DFT results

Within PET-MAD-S 1.6 (machine-learned potential), Y5ZrZn6 (space group Immm) is found to have a ΔH_f of -0.37 eV per atom.
Within MACE-MPA-0 (machine-learned potential), AlCoIrTi (space group F-43m) (remark: without LO-TO splitting) is found to have a highest phonon wavenumber at q = 0 (without LO–TO splitting) of 302 cm-1.
Pt2V2Se5Te3 (space group P3m1) was studied in OFR2, where its spin polarization ratio near the Fermi energy equals 64.45 % and its largest atomic spin magnetic moment equals 1.611 Bohr magnetons.
Au4W (space group I4/m) was studied in HSE, where its average DOS within approximately ±0.2 eV of the Fermi level equals 0.699 states/eV per atom, its arithmetic mean of the Voigt and Reuss shear moduli equals 35.75 GPa, its VRH Young's modulus equals 100.9 GPa, its second-order elastic constant C11 equals 239.2 GPa, its second-order elastic constant C12 equals 170.8 GPa and its second-order elastic constant C13 equals 166.6 GPa.
AlRuCrHf (space group F-43m) was studied in GGA-PBEsol (remark: without LO-TO splitting), where its highest phonon wavenumber at q = 0 (without LO–TO splitting) equals 305 cm-1.
Ag2AuSe2 (space group C2/m) was studied in GGA-PBEsol, where its ΔH_f equals 0.03 eV per atom.
Within HSE, Cd2Pt2Mg3 (space group R-3m) (lattice parameters set to Mg3Pt2In2 values) is found to have a computed bandgap energy of 0.00 eV.
Within r²SCAN, Ga2AlMn3Sc6C3 (space group C2/m) (-1.6% [100] uniaxial strain) is found to have an average DOS within approximately ±0.4 eV of the Fermi level of 0.362 states/eV per atom, a strain-induced change in total energy of 2.508 meV atom⁻¹ and a σ (uniaxial, tension positive) of -3.298 GPa.
Within GGA-PBEsol, Nb6W (space group I4/mmm) (remark: doubtful) is found to have an average DOS within approximately ±0.2 eV of the Fermi level of 1.251 states/eV per atom.
Within r²SCAN, LiLa2O3H (space group Immm) (+3% shear strain between [100] and [010]) is found to have a hole effective mass m_h* harmonically averaged over directions of 0.974 m0, a strain-induced change in total energy of 2.215 meV atom⁻¹ and a shear stress τ of 1.907 GPa.
C6HI2N3O6 (space group C2) was studied in rVV10, where its average volume per atom equals 14.9 Å³ per atom.
CoLa2MgO6 (space group R-3) (-0.8% [0001] uniaxial strain) was studied in optB86b-vdW, where its average DOS within approximately ±0.2 eV of the Fermi level equals 0.565 states/eV per atom, its spin polarization ratio near the Fermi energy equals -99.75 % and its largest atomic spin magnetic moment equals 0.732 Bohr magnetons.
Zn2Pd2La (space group I4/mmm) was studied in MACE-MPA-0 (machine-learned potential), where its lowest zone-center optical phonon frequency (negative if imaginary) equals 67.60 cm-1.
Within GW (G₀W₀@r²SCAN), C10H6S2 (space group P-1) is found to have a computed bandgap energy of 4.55 eV.
AlFe (space group Pm-3m) was studied in GGA-PBEsol, where its average volume per atom equals 11.5 Å³ per atom. Measurements on it find a volume of 12.32 Å³/atom (diffraction).
alpha-cristobalite SiO2 was studied in DFT-LDA, where its conduction-band effective mass equals 0.54 m0. In the lab, SiO2 (amorphous) shows an electron mass of 0.5 m_e (film, tunnelling effective mass, thermally grown thin oxide, Fowler-Nordheim tunnelling).
Within GGA-PBEsol, Sn4AuAgLa4 (space group Cm) is found to have an average volume per atom of 27.3 Å³ per atom.
Within GGA-PBEsol, Ni4Zr3Ge2Si2 (space group Immm) ((010)-plane biaxial strain: +3%) is found to have an average DOS within approximately ±0.4 eV of the Fermi level of 0.440 states/eV per atom, a strain-induced change in total energy of 25.75 meV atom⁻¹ and a mean biaxial stress (tension positive) of 8.956 GPa.
Sn3Si2GeN8 (space group Cm) was studied in GW (G₀W₀@r²SCAN), where its computed bandgap energy equals 2.34 eV.
zinc-blende GaN (space group F-43m) (+1.6% uniaxial strain along [110], other dimensions held) was studied in HSE, where its computed bandgap energy equals 2.90 eV. As measured, unstrained GaN (zinc-blende, F-43m) has a band gap of 3.27 eV (approximate value).
Within N12, Co3MnY2 (space group R-3m) is found to have a computed bandgap energy of 0.00 eV.
Within MACE-MPA-0 (machine-learned potential), Sn2Ga4FeSc2 (space group I4/mmm) is found to have a ΔH_f of -0.39 eV per atom.
Within DFT-LDA, PbSnTe2 (space group P-1) (remark: doubtful: the gap is so narrow that the bands may be inverted) is found to have a hole effective mass m_h* harmonically averaged over directions of 0.118 m0. Experimentally, Pb0.50Sn0.50Te (alloy) has a hole mass of 0.385 m_e (4.5e+20 carriers per cm³, 77 K, electric susceptibility mass, p-type, infrared reflectivity).
In2Co (space group Fddd) (P = 2.5 GPa) was studied in GGA-PBEsol, where its average DOS within approximately ±0.4 eV of the Fermi level equals 0.923 states/eV per atom.